DFT results

We ran Boltzmann equation in r2SCAN on YAlO₃ perovskite and found that its coherence fraction κ_C/(κ_P + κ_C) at 300 K from r2SCAN BTE calculations is 5.36 %, its lattice thermal conductivity anisotropy ratio κ_max/κ_min at 300 K (BTE, r2SCAN) is 1.26, its smallest eigenvalue of the κ_L tensor at 300 K (r2SCAN-BTE) is 9.74 W/m-K, its mean fractional phonon linewidth at T = 300 K from r²SCAN Boltzmann transport calculations is 1.53 % and its average lattice thermal conductivity at 300 K from the Boltzmann transport equation with r2SCAN is 11.29 W/m-K. As measured, it has a thermal conductivity of 11 W/(m K) (orthorhombic, single crystal, 300 K, undoped).
When InBi₃ (P3̄m1) is calculated with r2SCAN+rVV10, the ΔH_f is 0.07 eV per atom.
We ran r2SCAN+rVV10 on Rb₃Ag₂GaS₄ (Pna2₁) and found that its ΔH_f is -0.96 eV per atom.
When Li₃Cu₃In₆Sn₂S₁₄ (P1) is calculated with r2SCAN+rVV10, at 0 K, by one route, the P_s is 40.3 μC/cm2.
We ran r²SCAN on Ti₂MoC₂N (P2₁/m) and found that its total magnetic moment per atom is 0.00 Bohr magnetons per atom.
We ran r²SCAN on SrOs₂Si₂ (I4/mmm) and found that its total magnetic moment per atom is 0.00 Bohr magnetons per atom.
When the (010) surface of Dy9S8F11 (Imm2) is calculated with r2SCAN+rVV10, the surface energy per unit area is 0.70 J/m2.
We ran r2SCAN+rVV10 on Li2MgSe2 (P-3m1) and found that its ΔH_f is -1.42 eV per atom.
When PbSe2 (Pa-3) is calculated with r2SCAN+rVV10, the mass per unit volume is 6.56 g cm⁻³, the energy above the lowest-energy combination of other phases is 67 meV per atom and the cohesive energy is 3.21 eV per atom.
We ran r²SCAN on SrRh₂Si₂ (I4/mmm) and found that its calculated bandgap energy is 0.00 eV.
When ordered Hf₀.₅Ti₀.₅O₂ (P2/c) is calculated with r²SCAN, the static dielectric constant κ is 37.5. Measurements on Hf0.5Ti0.5O2 (alloy, Pbcn) find a static permittivity of 33 (293 K, dielectric measurement at 1 kHz).
We ran r²SCAN on Hf₂O (Pnnm) and found that its mass per unit volume is 13.55 g cm⁻³, its energy above the lowest-energy combination of other phases is 51 meV per atom, its cohesive energy is 7.07 eV per atom and its total density of states (TDOS) at E_F is 0.25 per eV per atom.
We ran r²SCAN on Bi₁₃O₂₀ (P23) and found that its high-frequency dielectric constant ε_∞ is 5.93, its frequency of the lowest-lying optical mode is -55 1/cm and its highest phonon frequency at Γ with the non-analytical term correction is 650 1/cm.
We ran r²SCAN on a (1 1 0)-oriented surface of ordered LiMg₀.₅Zn₀.₅Ti₆N₈ (P4/mmm) and found that its surface energy per unit area is 1.35 J/m2.
We ran Meep, on r2SCAN on ordered In₀.₅GaAl₀.₅BiSb (Fmm2) and found that its extinction ratio of the wire-grid polariser at a wavelength of 365 nm is 53.1 dB and its transmission of the wire grid at 365 nm is 59 %.
When TiRu₇O₁₆ (Immm) is calculated with r2SCAN, from the optical spectrum, the Drude plasma frequency is 2.16 eV.
When BaNi3P7 (R3m) (no spin) is calculated with r²SCAN, the ΔH_f is -0.31 eV per atom.
We ran r²SCAN on LaFe₆Pd₂InSb₂₄ (R3̄) and found that its total magnetic moment per atom is 0.00 Bohr magnetons per atom.
When Si₂OS₃ (P2/c) is calculated with HSE, the calculated lowest direct bandgap is 4.78 eV.
We ran HSE on La₃GaO₆ (Cmc2₁) (temperature: 300) and found that its highest principal lattice thermal conductivity at 300 K from the Peierls–Boltzmann equation with the HSE06 hybrid functional is 3.34 W/m-K, its mean phonon thermal conductivity κ_ph at 300 K for isotopically pure material (Boltzmann transport, HSE06) is 2.69 W/m-K, its relative contribution of four-phonon processes to the scattering of heat-carrying modes at 300 K, from the Boltzmann transport equation with HSE06 is 8.9 %, its phonon mean-free-path at a normalised accumulated thermal conductivity of 0.5 at 300 K (Peierls–Boltzmann equation, HSE06) is 34.9 nm, its lattice contribution to the a-axis thermal conductivity at 300 K (HSE06 + BTE) is 2.65 W/m-K and its lattice thermal conductivity along the b axis at 300 K from the Boltzmann transport equation with HSE06 is 2.09 W/m-K.
We ran r²SCAN on Tl₂Si₂O₅ (R32) and found that its mass per unit volume is 5.73 g cm⁻³, its energy above the lowest-energy combination of other phases is 56 meV per atom and its cohesive energy is 5.31 eV per atom.
When a (112̄8)-oriented surface of HfTaP₂ (P6₃/mmc) is calculated with r²SCAN, the surface energy per unit area is 1.04 J/m2.
We ran r2SCAN+rVV10, with independent particles on ordered MgHfTe₂I₀.₅Br₁.₅ (P3m1) and found that its k_film(193 nm) is 1.23 and its film refractive index at 193 nm is 2.29.
When Zn₂PI (I4̄2d) is calculated with r²SCAN, the ε_∞ (r2SCAN) is 6.53.